Calculated properties

* cubic CuMn2Cr (Fm-3m): MS-B86bl (remark: doubtful) heat of formation 0.03 eV/atom
* trigonal NbWZrC3 (P3m1): HSE06 (remark: doubtful: it includes the strain energy of another functional's geometry) heat of formation -0.52 eV/atom
* LiAg2PS4 (I-42m): PET-OMat-S (machine-learned potential) heat of formation -0.44 eV/atom
* trigonal As2SbTe3 (P-3m1): r2SCAN+rVV10 heat of formation 0.01 eV/atom
* monoclinic Rb2Ge2Se5 (P2_1/c): MACE-MPA-0 (machine-learned potential) heat of formation -0.72 eV/atom
* trigonal AlGa2NAs2 (P3m1): r2SCAN heat of formation -0.30 eV/atom
* monoclinic Mn2Na3SbO6 (C2/m): rMS-RPBEl (remark: doubtful: it includes the strain energy of another functional's geometry) heat of formation -1.54 eV/atom
* trigonal NiPd2Si2 (P3m1): LDA (remark: doubtful: it includes the strain energy of another functional's geometry) heat of formation -0.10 eV/atom
* trigonal InSc4YN6 (P3m1): WC (remark: doubtful: it includes the strain energy of another functional's geometry) heat of formation -1.63 eV/atom
* monoclinic C10H10Cl4N2Pt (C2/m): HSE06+D3(BJ) heat of formation -0.23 eV/atom
* rhombohedral CuK4Cl5 (R3m): MACE-MPA-0 (machine-learned potential) heat of formation -1.59 eV/atom
* orthorhombic KH2PO4: PBEsol heat of formation -1.95 eV/atom; vs experiment: KH2PO4 (I-42d): formation enthalpy = -1568 kJ/mol (298.15 K, National Bureau of Standards evaluation)
* tetragonal PbSnPd4Sc4 (P4/mbm): r2SCAN heat of formation -0.87 eV/atom
* trigonal CoRbO6I (P312): r2SCAN heat of formation -0.93 eV/atom
* Hf3Zr3PdSb2 (P-62m): OFR2 heat of formation -0.64 eV/atom
* NaCaSb (F-43m): HSE06 heat of formation -0.87 eV/atom